{"formula": "FePO4", "sg": "Cmcm", "xc": "r2SCAN+U", "maximum atomic magnetic moment μ_max [μ_B]": 3.98, "saturation magnetisation μ_0M_s [T]": 0.00, "energy advantage of parallel spin alignment over the best alternative arrangement [meV per magnetic atom]": -23, "experiment": "FePO4 (Pnma): ordered moment 4.15 μB (for Fe, at 2 K, by neutron diffraction, on a powder)"}
{"formula": "orthorhombic CdVO3", "sg": "Pnma", "case": "(011)-oriented surface", "xc": "DFT-r2SCAN", "ionization potential (IP) [eV]": 4.8}
{"formula": "Ba2SiS4", "sg": "Pnma", "xc": "DFT-HSE06", "computed lowest direct bandgap [eV]": 4.10, "computed fundamental gap including spin–orbit effects [eV]": 4.10}
{"formula": "γ-Sr2GeSe4", "xc": "the RPA on the bulk modulus (on r2SCAN's orbitals)", "RPA bulk modulus [GPa]": 33}
{"formula": "L10 CoNi", "sg": "P4/mmm", "case": "(001)-oriented surface", "xc": "DFT-r2SCAN", "surface energy per unit area [J/m²]": 2.7}
{"formula": "pyrochlore La2Zr2O7", "xc": "r2SCANh", "computed lowest direct bandgap [eV]": 5.45, "crystal density [g cm⁻³]": 6.04, "energy relative to competing phases [meV/atom]": -60, "experiment": "density 6.0941 g/cm³ (pyrochlore, ceramic, theoretical density from XRD cell, X-ray lattice parameter)"}
{"formula": "Ti6PtSb", "sg": "Pm-3", "case": "(221) surface", "xc": "DFT-r2SCAN", "surface energy per unit area [J/m²]": 2.1}
{"formula": "hexagonal TiCo6Ge6", "sg": "P6/mmm", "xc": "DFT-r2SCAN", "remark": "the magnetic order is undecided", "magnetic moment per atom [μ_B/atom]": 0.0}
{"formula": "wurtzite AlN", "sg": "P6_3mc", "xc": "r2SCAN+rVV10", "V/N [Å3/atom]": 10, "experiment": "volume 10.43 Å³/atom (diffraction)"}
{"formula": "monoclinic Ba2(CN2)Cl2", "sg": "C2/m", "xc": "DFT-r2SCAN", "bulk modulus K [GPa]": 39}
{"formula": "rhombohedral Zr2Ru5Si3", "sg": "R-3m", "xc": "DFT-r2SCAN", "enthalpy of formation [eV atom⁻¹]": -0.8}
{"formula": "Tl2Ag2GeTe4", "sg": "P2/c", "xc": "vdW-DF-cx", "magnetic moment per atom [μ_B/atom]": 0.0}
{"formula": "tetragonal MgAl2SnN4", "sg": "I-42m", "xc": "DFT-HSE06", "computed lowest direct bandgap [eV]": 3.38}
{"formula": "orthorhombic As2S5", "sg": "Fdd2", "xc": "DFT-HSE06", "computed lowest direct bandgap [eV]": 3.10}
{"formula": "monoclinic Fe8Co2Cu", "sg": "C2/m", "case": "(100)-oriented surface", "xc": "DFT-r2SCAN", "surface energy per unit area [J/m²]": 2.4}
{"formula": "rhombohedral CdMnTe2", "sg": "R3m", "xc": "r2SCANh", "computed energy gap [eV]": 2.3, "experiment": "CdMnTe2 (alloy, F-43m): band gap 2.1 eV (293 K, optical absorption edge)"}
{"formula": "laitakarite (Bi4Se3)", "sg": "R-3m", "xc": "HSE06 with spin-orbit coupling", "HSE06 band gap reduction due to spin-orbit coupling [eV]": 0.00}
{"formula": "Bi3SbO7", "sg": "P-1", "case": "(110) surface", "xc": "r2SCAN+rVV10", "ionization potential (IP) [eV]": 4.9}
{"formula": "Pt2S3", "sg": "R-3m", "case": "(0001) surface", "xc": "r2SCAN+rVV10", "surface energy per unit area [J/m²]": 0.2}
{"formula": "tetragonal TiNiCu", "sg": "I4mm", "xc": "r2SCAN+DMFT at 600 K with a fixed double counting, paramagnetic", "energy gap from paramagnetic DMFT [eV]": 0.0, "DMFT mass enhancement": 1.15, "instantaneous local moment from dynamical mean-field theory [μ_B]": 1.592, "long-time local moment from DMFT [μ_B]": 0.09}
{"formula": "cubic Mg3GaN", "sg": "Pm-3m", "xc": "DFT-r2SCAN", "shear modulus G [GPa]": 59, "Young's modulus (Y) [GPa]": 142}
{"formula": "hexagonal NaGeN", "sg": "P6_3mc", "xc": "DFT-r2SCAN", "enthalpy of formation [eV atom⁻¹]": -0.2}
{"formula": "TbPtCdIn4", "sg": "P4/mmm", "xc": "DFT-r2SCAN", "remark": "4f moments left out", "magnetic moment per atom [μ_B/atom]": 0.0}
{"formula": "orthorhombic MgAl2GeN4", "sg": "Pmn2_1", "xc": "DFT-r2SCAN", "magnetic moment per atom [μ_B/atom]": 0.0}